Computed values

Task: estimate the mTASK result for HgIn2Se4 in I-4 (on the r2SCAN+rVV10 structure).
Answer: calculated smallest direct gap 1.92 eV
Experimentally, HgIn2Se4 (I-4) has a band gap of 1.45 eV.

Q: What does HSEsol give for EuBiW₂O₉ in Pnma, No. 62?
A: The calculated smallest direct gap is 2.85 eV.